Calculated properties

## thorium nitride (Th$_3$N$_4$) in I$\bar{4}$3d, #220
r²SCAN+rVV10 results
theoretical E$_{gap}$: 2.09 eV
experiment: Th3N4 (R-3m): band gap 1.7 eV